compound; symmetry; system; measured; theory; remark; result
PdSnSe4; C2/m; initial symmetry C2/m; -; hybrid DFT (HSE06); -; average electron effective mass 0.42 m₀
UAs; P63/mmc; started as NiAs type; UAs (NaCl type, Fm-3m): ordered moment = 2.2 μB (for U, type IA phase, below 63 K); r2SCAN+SOC; -; "density of states within about 0.2 eV of the Fermi energy 1.265 states/eV per atom; largest on-site spin moment 2.318 μB; highest atom-resolved orbital moment mL in absolute value 1.338 μB"
CoPt2Cu3; Pmmm; +1% (001) biaxial strain; -; hybrid DFT (HSE06); -; "density of states within about 0.2 eV of the Fermi energy 0.272 states/eV per atom; spin polarization ratio near the Fermi energy -13.80 %; largest on-site spin moment 2.412 μB"
Mg2GaAl3O8; R3m; +1.2% biaxial strain in the (10-10) plane; -; hybrid DFT (HSE06); -; atomic volume 9.7 Å³/atom
Sc2O3 (scandium sesquioxide); P6_3/mmc; lattice parameters set to Ga2O3 values; unstrained Sc2O3 (cubic, Ia-3): band gap = 6.0 eV; DFT (r2SCAN); -; computed band gap 3.77 eV
TaMoIrRh; Pmmm; -; -; PET-OMat-S (machine-learned potential); -; "G_Hill 115.3 GPa; Young's modulus (Voigt–Reuss–Hill average) 301.9 GPa; isotropic Poisson ratio (VRH) 0.308; longitudinal wave speed cL in a polycrystal 5.198 km/s; transverse sound velocity vt of the polycrystalline aggregate 2.736 km/s; Debye temperature (elastic) 366.0 K"
ScPtSi; I41md; -; -; MACE-MPA-0 (machine-learned potential); -; lowest zone-center optical phonon frequency (negative if imaginary) 69.85 1/cm
wurtzite mercury(II) telluride; -; -; HgTe (zincblende, F-43m): bulk modulus = 43 GPa; PET-OMat-S (machine-learned potential); -; incompressibility 32 GPa
RbCuC2; P4/mmm; -; -; SOGGA11; doubtful: it relaxed to a cell whose proportions differ from the given one's by over 8%; "C33 208.8 GPa; C44 2.11 GPa; isotropic Poisson ratio (VRH) 0.279"
YPd2Zn; Pmma; -; -; LAK; doubtful: it includes the strain energy of another functional's geometry; E_f -0.60 eV per atom
FeBr3 (iron tribromide); R-3; pressure: 1 GPa; FeBr3 (R-3) at ambient pressure: ordered moment = 4.9 μB (single crystal, for Fe, 4.8 K, single-crystal neutron diffraction); rVV10; -; largest on-site spin moment 3.635 μB
ordered Hg0.4Cd0.6Te; R3m; +1% (11-20) biaxial strain; -; SOGGA; -; "E(ε) − E(0) 1.217 meV/atom; average in-plane stress (tensile positive) 0.651 GPa"
double perovskite strontium copper tungstate; -; -; volume = 12.40 Å³/atom (diffraction); MACE-MPA-0 (machine-learned potential); -; atomic volume 12.9 Å³/atom
Ru3Ni; P4/mmm; -; -; DFT (PBEsol); -; "transverse sound velocity vt of the polycrystalline aggregate 3.748 km/s; Debye temperature (elastic) 532.5 K"
cubic Ti3Sb; -; -; -; DFT (PBEsol); -; density of states within about 0.2 eV of the Fermi energy 1.646 states/eV per atom
CH7N7O4; Pc; at 2 GPa; -; LAK; doubtful; harmonic average of the effective mass of holes over crystal directions 4.013 m₀
Ca4NiPd3Zn2; C2; -; -; AM05; -; density of states within about 0.2 eV of the Fermi energy 0.433 states/eV per atom
Ga5Al2As3Sb4; R3m; -; -; DFT (r2SCAN); -; E_f -0.30 eV per atom
tetragonal perovskite strontium tin oxide; -; -; SrSnO3 (Pnma): volume = 13.13 Å³/atom (diffraction); GAM; -; atomic volume 13.9 Å³/atom
Cs2H2SSe; P1; -; -; DFT (r2SCAN); -; atomic volume 32.5 Å³/atom
PtRhNiAl3; Cmmm; -; -; PET-OMAD-S (machine-learned potential); -; atomic volume 13.1 Å³/atom
Ba4Bi2O; I4mm; -; -; hybrid DFT (HSE06); -; atomic volume 37.6 Å³/atom
ScCoCuSn; F-43m; -; -; PBEsol+DMFT; -; "highest long-lived on-site d-electron moment in the paramagnetic (PM) phase 0.484 μB; largest instantaneous d-shell magnetic moment 1.427 μB; quasiparticle mass enhancement 1/Z 1.503"
Sn4CSi3; Amm2; -; -; MACE-MPA-0 (machine-learned potential); -; incompressibility 65 GPa